- Sc2InGaO6 [R3, rhombohedral], (10-10) in-plane biaxial strain of -2.25%: MACE-MPA-0 (machine-learned potential) atomic volume 11.5 A^3/atom
- Ga3AlSbPAs2 [Pm, monoclinic], (001) in-plane biaxial strain of -1.5%: PET-MAD-S 1.6+D3(BJ) (machine-learned potential) atomic volume 22.7 A^3/atom
- Ti2HfCN2 [P3m1, trigonal], (11-20) in-plane biaxial strain of -4.5%: DFT-PBE atomic volume 9.9 A^3/atom
- TiNb2Mo5 [Cm], -1.6% biaxial strain in the (001) plane: DFT-PBE atomic volume 16.0 A^3/atom
- TaMo3S8 [Imm2, orthorhombic], +0.5% [010] uniaxial strain: PBE+D3(BJ) atomic volume 17.6 A^3/atom
- HfSn3O8 [Amm2, orthorhombic]: DFT-PBEsol atomic volume 11.3 A^3/atom
- Pb2ZrSnO6 [P4/mmm]: DFT-PBE atomic volume 14.4 A^3/atom
- LiTaO3 (lithium tantalate) [Pnma, orthorhombic]: SevenNet-0 (machine-learned potential) atomic volume 10.9 A^3/atom [experiment: LiTaO3 (R3c): volume = 10.56 Å³/atom (diffraction)]